{"formula": "tetragonal La1 Na1 Se4", "sg": "P4/nbm", "xc": "HSE06", "theoretical band gap Eg [eV]": 1.46}
{"formula": "tetragonal Ba2 Hf1 O4", "sg": "I4/mmm", "xc": "GW (G0W0@r²SCAN)", "theoretical band gap Eg [eV]": 5.33}
{"formula": "triclinic Cl8 H5 N6 O2 P5", "sg": "P1̄", "xc": "HSE06", "theoretical band gap Eg [eV]": 5.54}
{"formula": "monoclinic Ce1 S6 Sb2 Tl2", "sg": "C2/m", "xc": "HSE06", "theoretical band gap Eg [eV]": 1.54}
{"formula": "CeCuSbH", "sg": "P3m1", "xc": "HSE06", "theoretical band gap Eg [eV]": 0.98}
{"formula": "monoclinic Br6 Cs1 Na1 Ru1", "sg": "C2", "xc": "HSE06", "theoretical band gap Eg [eV]": 1.78}
{"formula": "hexagonal Ga1 In1 S3", "sg": "P6₁", "observed": "band gap 2.73 eV (imaging spectroscopic ellipsometry)", "xc": "HSE06", "theoretical band gap Eg [eV]": 3.16}
{"formula": "monoclinic I4 Li1 Mn1", "sg": "P2/m", "xc": "HSE06", "theoretical band gap Eg [eV]": 0.00}
{"formula": "orthorhombic Ni1 Y2 Zn5", "sg": "Cmcm", "xc": "r2SCAN", "theoretical band gap Eg [eV]": 0.00}
{"formula": "monoclinic Br4 Ti1 Zr1", "sg": "Cm", "xc": "r²SCAN+U+rVV10", "theoretical band gap Eg [eV]": 0.79}
{"formula": "pyrophanite (MnTiO₃)", "sg": "R3̄", "xc": "HSE06", "theoretical band gap Eg [eV]": 3.58}
{"formula": "orthorhombic Na2 O2 Pt1", "sg": "Immm", "xc": "GW (G0W0@r²SCAN)", "theoretical band gap Eg [eV]": 3.68}
{"formula": "Ba2LaCu2TaO8", "sg": "P4/mmm", "xc": "HSE06", "theoretical band gap Eg [eV]": 2.65}
{"formula": "monoclinic Ag1 Ba1 La1 Te3", "sg": "P2₁/m", "xc": "r²SCAN+rVV10", "theoretical band gap Eg [eV]": 1.03}
{"formula": "monoclinic Cs4 O4 Pb1", "sg": "P2₁/c", "xc": "r²SCAN+rVV10", "theoretical band gap Eg [eV]": 2.28}
{"formula": "CrPuO3", "sg": "Pnma", "xc": "HSE06", "theoretical band gap Eg [eV]": 2.60}